{"compound": "hexagonal Ti3S4", "space_group": "P6_3/m", "system": "(0001)-oriented surface, 6.7 Å film", "method": "PBE", "work function Φ [eV]": 4.5}
{"compound": "Hf2TiS6", "space_group": "C2/m", "system": "sheet, 1 layer", "method": "PBE+D3(BJ)", "conduction band minimum below the vacuum level [eV]": 5.6}
{"compound": "scandium nitride", "system": "(001) slab, about 11 Å thick, with In for the outermost Sc", "method": "HSE06", "conduction band minimum below the vacuum level [eV]": 3.3}
{"compound": "rhombohedral magnesium tin nitride", "space_group": "R3m", "system": "(11-20)-oriented surface, 3.4 Å film", "method": "LDA", "calculated VBM–CBM gap [eV]": 1.2, "experiment": "bulk MgSnN2 (alloy, Fm-3m): band gap = 2.3 eV"}
{"compound": "orthorhombic TaCo3Al2", "space_group": "Pmma", "method": "MACE-MPA-0 (machine-learned potential)", "bulk elastic modulus [GPa]": 205}
{"compound": "orthorhombic tridymite (silica)", "space_group": "C222_1", "system": "(110)-oriented surface, 4.4 Å film", "method": "MACE-MPA-0 (machine-learned potential)", "surface energy σ [J/m²]": 0.6, "experiment": "SiO2 (amorphous, fused silica): mean surface energy = 0.3 J/m² (approximate, solid-vapour)"}
{"compound": "cubic ordered Sn0.0625Si0.4375Ge0.5", "space_group": "F-43m", "method": "MACE-MPA-0 (machine-learned potential)", "theoretical Vickers hardness (Hv, empirical model) [GPa]": 5.590, "longitudinal sound velocity vl (polycrystalline) [km s⁻¹]": 5.372, "polycrystalline shear wave velocity [km s⁻¹]": 2.991, "θD from the mean sound velocity [K]": 351.3}
{"compound": "HfZrO4", "space_group": "Pmmn", "system": "(010) surface, 7.1 Å film", "method": "PBE", "ionization potential (IP) [eV]": 5.6}
{"compound": "monoclinic NiAg2Cu3", "space_group": "C2/m", "method": "PET-OMat-S (machine-learned potential)", "bulk elastic modulus [GPa]": 128}
{"compound": "cubic ordered InSb0.75P0.25", "space_group": "P-43m", "method": "LDA", "heat of formation [eV/atom]": -0.1}
{"compound": "trigonal ordered Cd0.5Zn0.5Se", "space_group": "P3m1", "method": "PBE0@PBE", "calculated direct gap Eg,dir [eV]": 2.160, "experiment": "Cd0.5Zn0.5Se (alloy, F-43m): band gap = 2.1 eV (experimental value quoted from Adachi's 2009 compilation)"}
{"compound": "trigonal Ni2Au2In3Sn3", "space_group": "P3m1", "method": "MACE-MPA-0 (machine-learned potential)", "G_VRH [GPa]": 24.34, "VRH-averaged elastic modulus E [GPa]": 65.46, "C11 [GPa]": 96.56, "C12 [GPa]": 57.06, "C13 [GPa]": 52.93, "C33 [GPa]": 113.7}
{"compound": "orthorhombic InCr3O4Cl4", "space_group": "Fmm2", "system": "free-standing 2D crystal, 2 layers", "method": "rev-vdW-DF2", "cleavage energy Ecl [J/m²]": 0.2}
{"compound": "tetragonal tin antimonide", "space_group": "I-4m2", "method": "AM05", "calculated VBM–CBM gap [eV]": 0.0, "experiment": "SnSb (phase not stated): band gap = 0 eV (a metal, no gap)"}
{"compound": "L10 CuNi", "system": "(110)-oriented surface, 12.2 Å film", "method": "PBEsol", "mean distance to the closest neighbouring atom [Å]": 2.442, "separation of the film's two opposite outermost atomic planes [Å]": 10.46, "shortest interatomic contact [Å]": 2.403}
{"compound": "trigonal MgCdSSe", "space_group": "P3m1", "system": "(11-20)-oriented surface, 8.3 Å film", "method": "PBE+D3(BJ)", "conduction band minimum below the vacuum level [eV]": 3.8}
{"compound": "orthorhombic WMoGeSi3", "space_group": "Amm2", "system": "(010)-oriented surface, 4.6 Å film", "method": "LDA", "remark": "doubtful: it includes the strain energy of another functional's geometry", "surface energy σ [J/m²]": 2.3}
{"compound": "rhombohedral InBP2", "space_group": "R3m", "system": "(11-20)-oriented surface, 5.5 Å film", "method": "PET-MAD-S 1.6 (machine-learned potential)", "surface energy σ [J/m²]": 0.3}
{"compound": "insoluble anhydrite (calcium sulfate)", "system": "Ca-site Y, 1 in 8", "method": "PET-OMat-S (machine-learned potential)", "substitution energy E_sub [eV]": -0.4}
{"compound": "1T-titanium disulfide", "system": "neutral interstitial Ti, under +1.5% of biaxial strain in the (0001) plane, 27-atom cell, S-rich", "method": "LDA", "remark": "doubtful: it includes the strain energy of another functional's geometry", "E_f [eV]": 1.0}
{"compound": "tetragonal ScZr2TaO8", "space_group": "I-4", "method": "PBEsol", "remark": "doubtful: it includes the strain energy of another functional's geometry", "heat of formation [eV/atom]": -3.4}
{"compound": "trigonal Zn6S5Se", "space_group": "P3m1", "method": "PBEsol", "calculated max. energy gap near EF [eV]": 1.560, "calculated ε(lowest unoccupied) − ε(highest occupied) [eV]": 1.560}
{"compound": "trigonal cesium hexafluorohafnate", "space_group": "P-3", "system": "neutral F monovacancy, 27-atom cell", "method": "PBEsol", "mean outward relaxation of the nearest neighbours around the defect [Å]": 0.043, "greatest distance moved by any host atom [Å]": 0.100}
{"compound": "orthorhombic iron tetraboride", "system": "(010)-oriented surface, 10.6 Å film", "method": "LDA", "remark": "doubtful: it includes the strain energy of another functional's geometry", "surface energy σ [J/m²]": 4.1}